DFT results

- O3-CoNaO2, -3% uniaxial deformation along [0001]: LDA cell volume per atom 8.8 Å³/atom
- TiLaNO2 (Pmma), at p = 10 GPa: r²SCAN cell volume per atom 11.8 Å³/atom
- MoWTaN3 (R3), -1.5% biaxial strain parallel to (0001): r²SCAN cell volume per atom 10.1 Å³/atom
- Sc3Y2N5 (C2/m), +1.5% biaxial strain parallel to (001): PET-MAD-S 1.6 (machine-learned potential) cell volume per atom 13.0 Å³/atom
- Sn4CuAu3 (P2/m), -1% uniaxial deformation along [001]: GGA-PBEsol cell volume per atom 21.5 Å³/atom
- Al16Fe7Zr6 (Fm-3m): GGA-PBE cell volume per atom 15.3 Å³/atom
- NiCo2IrSi4 (Pm): MACE-MPA-0 (machine-learned potential) (remark: doubtful: it relaxed to a cell whose proportions differ from the given one's by over 8%) cell volume per atom 12.5 Å³/atom
- GeZrO3 (I4/m), at p = 0.5 GPa: PET-MAD-S 1.6 (machine-learned potential) cell volume per atom 16.0 Å³/atom
- BiSbTe3 (R3m): LDA cell volume per atom 32.2 Å³/atom
- Ga5In3P8 (Pm): GFN1-xTB (tight binding) cell volume per atom 23.6 Å³/atom
- Zn3Mg2O5 (R-3m), -1% uniaxial deformation along [11-20]: GGA-PBE cell volume per atom 9.9 Å³/atom
- CdMgS2 (R-3m), at p = 8 GPa: r²SCAN cell volume per atom 17.5 Å³/atom
- Ga7P4As3 (R3), +1% biaxial strain parallel to (0001): GGA-PBEsol cell volume per atom 21.5 Å³/atom
- Heusler SnCuRh2 (Fm-3m): MACE-MPA-0 (machine-learned potential) cell volume per atom 15.1 Å³/atom [lab value: volume 14.51 Å³/atom (diffraction)]
- Cu8Ti4Gd (I4/mmm): PBE+U cell volume per atom 15.0 Å³/atom
- cotunnite (PbCl2) (Pnma), +1.5% biaxial strain parallel to (010): PET-MAD-S 1.6 (machine-learned potential) cell volume per atom 27.3 Å³/atom [lab value: unstrained PbCl2 (Pnma): volume 25.91 Å³/atom (diffraction)]
- InGaAlP3 (Imm2): GGA-PBE cell volume per atom 22.6 Å³/atom
- CuAl (R-3m), -1% biaxial strain parallel to (0001): MACE-MPA-0 (machine-learned potential) cell volume per atom 13.5 Å³/atom [lab value: unstrained CuAl (C2/m): volume 14.03 Å³/atom (diffraction)]
- stannite SnMnCu2Se4: SevenNet-0 (machine-learned potential) cell volume per atom 24.2 Å³/atom
- InZn (P-6m2): CHGNet 0.3.0 (machine-learned potential) cell volume per atom 22.2 Å³/atom
- InAl2P3 (Pmm2), -2.4% biaxial strain in the (010) plane: GFN1-xTB (tight binding) cell volume per atom 22.4 Å³/atom
- Pd (Fm-3m): MS2 cell volume per atom 14.6 Å³/atom [lab value: volume 14.75 Å³/atom (diffraction)]
- GeSiO4 (C2), at 6 GPa: GGA-PBEsol cell volume per atom 12.9 Å³/atom
- Ti2PbBaO6 (Amm2), -0.75% biaxial strain parallel to (001): GGA-PBE cell volume per atom 13.0 Å³/atom